When InGaAsP (space group P3m1) is calculated with PBEsol+D3(BJ) (remark: doubtful: the gap is so narrow that the bands may be crossed or inverted), the calculated E_gap is 0.08 eV.
When Sn4S7Se (space group P3m1) is calculated with PBEsol+D3(BJ), the CBM effective mass is 0.33 m₀.
When In2Ga3AlSb6 (space group P3m1) is calculated with GGA-PBEsol (remark: doubtful), the single-crystal elastic constant C44 is 22.72 GPa, the VRH Poisson's ratio is 0.313, the empirically estimated Vickers hardness is 3.101 GPa, the longitudinal wave velocity of the polycrystalline aggregate is 3.740 km/s, the polycrystalline transverse sound velocity is 1.950 km/s and the θ_D from elastic constants is 207.6 K.
We ran rev-vdW-DF2 on Ti2SSe2Te (space group P3m1) (+3% biaxial strain in the (0001) plane, other dimensions held) (remark: doubtful) and found that its average DOS within approximately ±0.2 eV of the Fermi level is 0.503 states/eV per atom.
We ran PET-OMAD-S (machine-learned potential) on Ga4As3Sb (space group R3m) (-2.4% biaxial strain in the (0001) plane) and found that its strain energy per atom is 11.72 meV/atom and its half-trace of the in-plane stress tensor (compression negative) is -3.347 GPa.
We ran PET-OMat-S (machine-learned potential) on CrFeCo2P2 (space group P-62m) and found that its single-crystal elastic constant C44 is 113.2 GPa.
We ran SevenNet-0 (machine-learned potential) on Al4TaC4 (space group P-3m1) and found that its lowest optical phonon frequency at Γ (imaginary shown as negative) is 54.24 cm-1.
When ZnSnAs2 (I-42d) is measured, the formation enthalpy is -58.6 kJ/mol. When chalcopyrite ZnSnAs2 is calculated with GGA-PBE, the heat of formation is -0.19 eV/atom.
When MgZnSiO4 (space group Imma) is calculated with rigid-ion Morse (force field) (remark: without LO-TO splitting), the ω_max(Γ) is 885 cm-1.
We ran DFT-LDA on Ag2PbPI (space group P3m1) and found that its directional harmonic mean hole mass ⟨1/m_h*⟩⁻¹ is 0.286 m₀.
When NbTi3Si3Ge (space group Pm) is calculated with r2SCAN+SOC (remark: doubtful: it includes the strain energy of another functional's geometry), the heat of formation is -0.46 eV/atom.
When TaNbW2S8 (space group Cmmm) is calculated with DFT-LDA, the average DOS within approximately ±0.4 eV of the Fermi level is 0.441 states/eV per atom.
We ran r²SCAN on Ti4Co7Ge3Si3 (space group R3m) (at 4 GPa) and found that its relative volume change is -1.927 %.
We ran PET-MAD-S 1.6 (machine-learned potential) on a 2D form of SnZnSSe (-2% uniaxial strain in its plane, at right angles to a shortest lattice vector) (remark: doubtful: it relaxed to a cell whose proportions differ from the given one's by over 8%) and found that its strain energy per atom is 0.256 meV/atom and its uniaxial membrane stress (negative in compression) is -0.090 N/m.
Experiment gives unstrained ZnGeAs2 (I-42d) a volume of 22.40 Å³/atom (diffraction). We ran PET-MAD-S 1.6 (machine-learned potential) on chalcopyrite ZnGeAs2 (space group I-42d) (-1% biaxial strain in the (110) plane) and found that its cell volume per atom is 22.3 Å^3/atom.
When AlNbO4 (space group P-4m2) (on the lattice of ScNbO4) is calculated with GGA-PBE (remark: doubtful), the CBM effective mass is 0.69 m₀.